Computed values

MgSc2Cu (P4/mmm)
functional: DFT-PBEsol
lowest optical phonon at the zone centre (negative if imaginary): 135.7 cm⁻¹
resistivity from phonons at 300 K (in the basal plane): 44.24 μΩ cm
resistivity from phonons at 300 K (along c): 33.12 μΩ cm
electron-phonon coupling constant λ: 0.420
electrons' mean free path at 300 K: 4.389 nm

CrMo3Ru2 (R-3m)
functional: WC
remark: doubtful: it includes the strain energy of another functional's geometry
formation energy: 0.30 eV/atom

La2Cu2In (Immm)
functional: DFT-r2SCAN
elastic Debye temperature: 182.8 K

Ce2BiO2 (I4/mmm)
functional: PET-OMat-S (machine-learned potential)
volume: 21.3 Å³/atom
experiment: volume 22.35 Å³/atom (diffraction)